Calculated properties

Formula	Symmetry	Functional	Result	lab value
rhombohedral YOF	R-3m	HSE06 hybrid DFT	theoretical least direct gap 6.64 eV; theoretical band gap with spin-orbit coupling 6.64 eV	band gap = 7.2 eV (powder)
Mg4TeSe3	Pmn21	HSE06 hybrid DFT	theoretical least direct gap 3.49 eV	-